Calculated properties

| Compound | Symmetry | Case | Functional | Remark | Result | lab value |
|---|---|---|---|---|---|---|
| corundum-type In2O3 | R-3c | (0001) surface, 4.9 Å film | HSE06@PBE | - | computed bandgap energy 2.5 eV | bulk In2O3 (corundum (α), R-3c): optical gap 3.7 eV |
| Si3N4 | - | (0001) slab, ~7 Å thick, outermost N replaced by Sb | DFT-PBEsol | - | mean nearest-neighbour distance 1.796 Å; thickness between the outermost atoms 8.576 Å; substituent–host nearest-neighbor distance in the film 2.915 Å | - |
| ordered In0.4Ga0.2Al0.4P | Cm | S atom occupying a P lattice site (site 3 of 5), 1-in-15 replacement | DFT-PBEsol | - | substitutional energy 0.3 eV | - |
| Pt3SSe5 | - | N atom occupying a S lattice site in a sheet, 1-in-4 replacement | DFT-PBEsol | doubtful | conduction band minimum below the vacuum level 4.8 eV | - |
| Ga3AsSb2 | P3m1 | Zn atom occupying a Ga lattice site (next to 4 Sb), 1-in-12 replacement | DFT-PBE | - | substitutional energy 0.3 eV | - |
| ordered CuIn0.5Al0.5O2 | P-3m1 | - | SevenNet-0 (machine-learned potential) | - | heat of formation -1.5 eV atom⁻¹ | - |
| ordered AlP0.5As0.5 | R3m | (11-20) surface, 3.9 Å thin film | DFT-r2SCAN | - | conduction band minimum below the vacuum level 3.7 eV | - |
| Si7CGe6 | Cm | - | GFN1-xTB (tight binding) | - | electronic density of states near the Fermi level (within about 0.4 eV) 0.075 states/eV per atom | - |
| Cu4Pt | R-3m | - | DFT (LDA) | - | cell parameter a 2.594 Å; lattice parameter c 30.73 Å; crystal density 12.50 g/cm3; mean nearest-neighbour distance 2.490 Å; shortest interatomic distance d_min 2.464 Å | - |
| CuAl | P63/mmc | Au atom occupying a Cu lattice site, 1-in-18 replacement | DFT-PBEsol | - | cell parameter a 2.761 Å; lattice parameter c 8.130 Å; ⟨d⟩ from the doped site to its 12 NNs 2.724 Å; volume change per atom 1.308 % | - |
| Ge5SiN8 | I-4 | neutral Ge vacancy (site 2 of 2), 28-atom cell, from the pure elements | PET-OMat-S (machine-learned potential) | - | E_f 7.8 eV | - |
| BiSb3S2Te4 | Cm | - | SevenNet-l3i5+D3(BJ) (machine-learned potential) | - | cell volume per atom 29 A^3/atom | - |
| Cu5Co | P-3m1 | - | DFT (LDA) | - | electronic density of states near the Fermi level (within about 0.4 eV) 0.547 states/eV per atom; spin polarization near EF -35.01 %; highest spin moment of any atom 1.271 μB | - |
| AuRuGe2 | Pmn21 | - | DFT (LDA) | - | electronic density of states near the Fermi level (within about 0.2 eV) 0.339 states/eV per atom | - |
| IrPtSi2 | P21/m | (010) surface, 3.6 Å film | MACE-MPA-0 (machine-learned potential) | - | surface energy 1.3 J/m2 | - |
| In2GaAs3 | Cm | neutral As-on-Ga antisite, under -1% of biaxial strain in the (001) plane, 30-atom cell, from the pure elements | PBEsol+D3 | doubtful: it includes the strain energy of another functional's geometry | E_f 1.5 eV | - |
| W5Mo | Cmmm | (010) surface, 4.5 Å film | r²SCAN+SOC | - | WF 4.7 eV | - |
| ordered Cd0.25Zn0.75O | P3m1 | - | HSE06@PBE | - | computed width of the largest electronic gap close to EF 1.766 eV; computed gap between the highest occupied and lowest unoccupied levels 1.766 eV | Cd0.25Zn0.75O (alloy, P63mc): band gap 2.46 eV (film, near-band-edge luminescence) |
| ordered Mg0.5Zn0.5O | R3m | (11-20) surface, 6.5 Å thin film | DFT-HSE06 | - | computed Eg^dir 3.740 eV | Mg0.5Zn0.5O (alloy, P63mc): band gap 4.5 eV (film) |
| VTl3Se4 | I-43m | P atom occupying a Se lattice site, with 25% phosphorus | DFT-PBEsol | - | cell parameter a 7.519 Å; average distance from the impurity site to its closest neighbour 2.296 Å; volume change per atom -7.406 % | - |
| ordered Sc0.5In0.25Ga0.25N | Pmm2 | - | DFT-HSE06 | doubtful: it includes the strain energy of another functional's geometry | E_mix (ref. ScInN2 and ScGaN2, both Pmmn) 33.98 meV/atom | - |
| ordered Ga0.5Al0.5As0.5Sb0.5 | R3m | (11-20) surface, 6.3 Å thin film | DFT-PBEsol | - | surface energy 0.6 J/m2 | - |
| CrFeTe2 | Imm2 | (010) surface, 5.7 Å film | PET-OMat-S (machine-learned potential) | - | surface energy 0.7 J/m2 | - |
| AlGaNP | P3m1 | Pb atom occupying a Ga lattice site (next to 4 N), with 25% lead | revPBE | doubtful: the moment doesn't fit the electron count, so bands are partly filled on this k-mesh | total spin magnetic moment of the cell 0.531 μB; highest spin moment of any atom 0.327 μB | - |